Simulation summary

Ga5P2Sb3 (space group Imm2) was studied in HLE16, where its calculated smallest direct gap equals 0.335 eV. When GaP0.40Sb0.60 (alloy, zinc blende, F-43m) is measured, the band gap is 1.04 eV (film, 300 K, spectroscopic ellipsometry).
A neutral Ge vacancy (V_Ge) in GeSi5 (space group P6_3mc) (48-atom cell) was studied in HSE, where its calculated widest gap near the Fermi level equals 0.204 eV.
Within PET-OMAD-S (machine-learned potential), Zr3IrRh2Zn3(10-10) surface (space group P-62m) (6.3 Å film) is found to have a surface energy of 1.96 J/m2.
Within r²SCAN, Cr-site vanadium (site 1 of 2) in AgBiCr2O8 (space group I-4) (1 in 8) is found to have a net spin moment of the cell of 1 μB and a largest spin moment on one atom of 0.163 μB.